MgMnGe4 (I4/mcm) | DFT (PBE) | enthalpy of formation 0.0 eV per atom
Ag₅SnPbO₆ (No. 149), uniaxially strained by -2.25% along [112̄0], zero transverse strain | DFT (PBE) | theoretical band gap 0.0 eV
HfTa₂NbC₄ (No. 160) | PET-MAD-S 1.6 (machine-learned potential) | frequency of the lowest Γ-point optical mode (negative values denote imaginary frequencies) 86.53 1/cm
TaSbO₅ (No. 38) | MACE-MPA-0 (machine-learned potential) | B_0 183 GPa
alpha-quartz BeF₂ (No. 152) | MACE-MPA-0+D3(BJ) (machine-learned potential) | frequency of the lowest Γ-point optical mode (negative values denote imaginary frequencies) 90.67 1/cm
ZnSiO₃ (No. 155), uniaxially strained by +3.6% along [0001], zero transverse strain | DFT-LDA (remark: doubtful) | hole effective mass (harmonic mean over directions) 2.003 m0
GaAlSeO₆ (No. 113) | PET-MAD-S 1.6 (machine-learned potential) | C44 138.8 GPa
BaSnO2 (P4mm), -2.25% biaxial strain in the (001) plane, other dimensions held | DFT (PBE) | E(ε) − E(0) 10.37 meV/atom | average in-plane stress (tensile positive) -3.857 GPa
Co₃NiSi₈ (No. 65), +1.5% [100] uniaxial strain | GFN1-xTB (tight binding) | mean atomic volume 14 Å³ per atom
AlSb, two-dimensional (2D) nanosheet | DFT (PBEsol) | frequency of the lowest Γ-point optical mode (negative values denote imaginary frequencies) 52.93 1/cm
TiTaNb₂Co₄ (No. 38), -1.6% [001] uniaxial strain | PET-MAD-S 1.6 (machine-learned potential) | mean atomic volume 14 Å³ per atom
ScBN₂ (No. 38) | rev-vdW-DF2 (remark: without LO-TO splitting) | highest-frequency Γ mode without LO–TO splitting 1180 1/cm
rock-salt InN (No. 225), (001) in-plane biaxial strain of +1.5% | DFT (PBEsol) | E(ε) − E(0) 4.824 meV/atom | average in-plane stress (tensile positive) 4.089 GPa
ordered SnCd₀.₅Zn₀.₅O₂ (No. 6) | HSE06@PBE | theoretical direct gap E_g,dir 1.609 eV
ε-FeSi, -2% [001] uniaxial strain | HSEsol (remark: doubtful: the step to a band edge, which was taken from another method's bands, may not hold here) | theoretical direct gap E_g,dir 1.321 eV [measured: unstrained FeSi (cubic FeSi (B20), P213): smallest direct gap = 0.07 eV (single crystal, 7 K, spectroscopic ellipsometry)]
MgZn3Se4 (Cm) | vdW-DF2 | B_0 48 GPa
Sr₂HfGeO₆ (No. 225) | revTPSS (remark: doubtful) | hole effective mass (harmonic mean over directions) 1.121 m0
ordered Zr₀.₅Ti₀.₅Se₂ (No. 115) | DFT-LDA | mean atomic volume 22 Å³ per atom [measured: Zr0.5Ti0.5Se2 (P2/m): volume = 23.13 Å³/atom (diffraction)]
perovskite SrTaNO2 (I4/mcm), -1.2% biaxial strain in the (001) plane | DFT (PBEsol) | mean atomic volume 13 Å³ per atom
ordered ScIn₀.₅Ga₀.₅O₃ (No. 146), (0001) in-plane biaxial strain of +1% | hybrid DFT (HSE06) | theoretical band gap 4.5 eV
YScGa₂N₄ (No. 82) | DFT (PBEsol) | hole effective mass (harmonic mean over directions) 1.916 m0
HfTaSe₄, two-dimensional (2D) nanosheet, +3% equibiaxial in-plane strain | DFT (PBE) (remark: without LO-TO splitting) | highest-frequency Γ mode without LO–TO splitting 227 1/cm
ordered CsAuBr₂.₅I₀.₅ (No. 42) | PBE+D3 (remark: doubtful: the gap is so narrow that the bands may be inverted) | electron effective mass m* 0.15 m0
NaTlF₄ (No. 166) | DFT-LDA | theoretical band gap 2.8 eV
ordered MoS₀.₅Se₁.₅ (No. 156) | DFT-LDA | theoretical direct gap E_g,dir 1.210 eV
SiO₂ (No. 180), (0001) in-plane biaxial strain of +1.2% | DFT (PBE) | ε_⊥ (normal to the (0001) plane) -1.443 %
Pt₂Cu₃ (No. 166), (112̄0) in-plane biaxial strain of -1% | DFT (PBE) | mean atomic volume 13 Å³ per atom
LiCa₂LaTi₄O₁₂ (No. 139), under 4 GPa | B3LYP | theoretical direct gap E_g,dir 3.812 eV
Zr3GeO8 (I-42m), +2% uniaxial strain along [110] | DFT (PBE) | E(ε) − E(0) 3.277 meV/atom | σ (uniaxial, tension positive) 4.833 GPa
Cu₂CoSiO₄ (No. 121) | DFT (PBE) (remark: doubtful) | mean density of states in a window of roughly ±0.2 eV centred on E_F 0.146 states/eV per atom | near-E_F spin polarization -86.57 %
HfZrGeO₆ (No. 156) | DFT (PBE) | density 7.686 g cm⁻³ | average nearest-neighbor distance 2.121 Å | cell parameter a 3.554 Å | unit cell dimension c 8.657 Å | ⟨d⟩ from the Ge site to its 8 NNs 2.114 Å
chalcopyrite MgSiN₂ (No. 122), +3% [110] uniaxial strain | DFT (PBEsol) | cell parameter a 4.689 Å | unit cell dimension c 7.762 Å | density 3.130 g cm⁻³ | average nearest-neighbor distance 1.843 Å | minimum first-shell distance around Mg 2.107 Å | longest Mg–X distance (X = first-shell neighbor) 2.122 Å [measured: unstrained MgSiN2 (Pna21): density = 3.12 g/cm³ (X-ray density, X-ray powder diffraction)]